Simulation summary

LDA run on Co2LuGe2(100) (I4/mmm, #139), 7.7 Å thick layer finished: average DOS within approximately ±0.2 eV of the Fermi level = 0.808 states/eV per atom
r²SCAN run on chalcopyrite silver aluminum telluride, Ta_Al, sublattice concentration 1/8 finished: total spin moment ms of the cell = 2 μB, largest local spin magnetic moment μ_spin = 1.292 μB
HSE06 run on AsSeCl, neutral Cl vacancy in a sheet, 36-atom cell (remark: doubtful) finished: ionization energy = 5.49 eV
MS-B86bl run on Al5PtIr4(110) (P4/mmm, #123), 8.3 Å thick layer (remark: doubtful: it includes the strain energy of another functional's geometry) finished: surface energy σ = 2.22 J/m²
HISS run on LuYLa2O6 (P2_1/c, #14), Ba_La, sublattice concentration 1/8 finished: calculated maximum gap around the Fermi energy = 4.816 eV, calculated electronic gap between occupied and empty levels = 2.305 eV, total spin moment ms of the cell = 1 μB, largest local spin magnetic moment μ_spin = 0.845 μB
PBEsol+D3(BJ) run on Bi2O2BrI (P4mm, #99), sheet, 1 layer thick (remark: doubtful) finished: EA = 5.03 eV
LDA run on Ge2Sb2SeTe4(010) (Cm, #8), 5.9 Å thick layer (remark: doubtful: it includes the strain energy of another functional's geometry) finished: surface energy σ = 0.27 J/m²
r2SCAN+SOC run on AlGa4In2Sb7 (Imm2, #44) finished: calculated electronic gap between occupied and empty levels = 0.161 eV
r²SCAN run on IrF3 (iridium trifluoride) (R-3c, #167), (10-10)-oriented surface, 5.7 Å thick layer finished: surface energy σ = 1.57 J/m²
PBEsol run on ZnS (zinc sulfide) (P3m1, #156), Na_Zn (site 2 of 8), sublattice concentration 1/24 (remark: doubtful) finished: total spin moment ms of the cell = 0.100 μB, largest local spin magnetic moment μ_spin = 0.018 μB
r2SCAN+rVV10 run on orthorhombic Mn2Ca3O7 (Cmc2_1, #36), Al_Mn, 12.5% Al substitution (remark: not the ground state) finished: calculated maximum gap around the Fermi energy = 0.937 eV, calculated electronic gap between occupied and empty levels = 0.000 eV [lab value: undoped Mn2Ca3O7 (Cmc21): band gap 1.29 eV (polycrystal, 295 K, diffuse reflectance)]
r2SCAN+rVV10 run on MoNbSeTe3 (P3m1, #156) (remark: doubtful) finished: average DOS within approximately ±0.4 eV of the Fermi level = 0.338 states/eV per atom
r²SCAN run on In8PAs7 (R3m), Zn substituting for In (site 8 of 8), 4.17% Zn finished: unit-cell edge length a = 4.287 Å, unit cell dimension c = 83.92 Å, average distance from the dopant site to its 4 nearest neighbors = 2.481 Å, relative change in mean atomic volume = -1.121 %
PBEsol run on Sc5Bi4Te (I4/m), neutral O interstitial, 30-atom cell finished: average DOS within approximately ±0.4 eV of the Fermi level = 0.275 states/eV per atom
r²SCAN run on Sn6AuPd8 (R-3, #148) finished: average DOS within approximately ±0.4 eV of the Fermi level = 0.373 states/eV per atom
HSE06 run on GaInBP3(010) (Cm, #8), 3.7 Å thick layer finished: ionization energy = 5.88 eV
HSE06 run on MgLiKO2 (C2/m, #12) finished: calculated maximum gap around the Fermi energy = 5.147 eV, calculated electronic gap between occupied and empty levels = 5.147 eV
PBEsol+SOC run on Ba2LaRuO6 (P-1), Na substituting for Ba, 1 in 6 (remark: not the ground state) finished: total spin moment ms of the cell = 7.917 μB, largest local spin magnetic moment μ_spin = 1.791 μB, maximum absolute m_orb over all atomic sites = 0.105 μB
SCAN run on Bi2Rh (P-1, #2) finished: average DOS within approximately ±0.4 eV of the Fermi level = 0.284 states/eV per atom
HSE06 run on Mg3Y4Bi (R-3m), (11-20) surface, 5.3 Å film finished: workfunction = 3.46 eV
r²SCAN run on AuRb2Cl (R-3m, #166), Se_Cl, sublattice concentration 1/7 finished: total spin moment ms of the cell = 1 μB
r²SCAN run on Na2KSb(110) (Fm-3m, #225), 8.2 Å thick layer finished: surface energy σ = 0.44 J/m²
HSE06 run on MoSnS2Se2 (P1, #1), Cl_S (site 1 of 4), sublattice concentration 1/12 finished: average DOS within approximately ±0.4 eV of the Fermi level = 0.207 states/eV per atom
HSEsol run on FrNbF6 (R-3), (11-20) surface, 8.1 Å film finished: calculated minimum direct band gap = 7.622 eV
HISS run on Cd2Cs2SPo2(010) (C2/m, #12), 4.7 Å thick layer finished: calculated minimum direct band gap = 2.770 eV
HSE06 run on Ga5N2As3 (C2, #5), neutral V_As (site 1 of 2), 30-atom cell, chemical potentials of the pure elements (remark: doubtful: it includes the strain energy of another functional's geometry) finished: defect formation enthalpy ΔHf = 3.61 eV
PBEsol run on Ti4C3O (Cmmm, #65) finished: average DOS within approximately ±0.4 eV of the Fermi level = 0.317 states/eV per atom
HISS run on InAgY4 (P4/mmm, #123) finished: average DOS within approximately ±0.2 eV of the Fermi level = 1.058 states/eV per atom
PBEsol+DMFT run on SnMnAg2S4 (I-4, #82), Bi_Sn, sublattice concentration 1/4 finished: largest long-lived d-shell local moment in the paramagnetic state = 4.735 μB, instantaneous d-shell moment (maximum over sites) = 4.764 μB
r²SCAN run on Mo (Im-3m), Sr substituting for Mo, 3.12% Sr finished: average DOS within approximately ±0.4 eV of the Fermi level = 0.574 states/eV per atom
HSE06 run on MoW3S3Te5 (P1, #1), neutral H_i, 24-atom supercell finished: calculated maximum gap around the Fermi energy = 0.470 eV, calculated electronic gap between occupied and empty levels = 0.000 eV
r²SCAN run on PtNi5Al6 (Cmmm), (010) surface, 6.2 Å film finished: mean nearest-neighbour distance = 2.455 Å, extent of the slab's atomic coordinates along the surface normal = 4.336 Å, shortest interatomic distance = 2.384 Å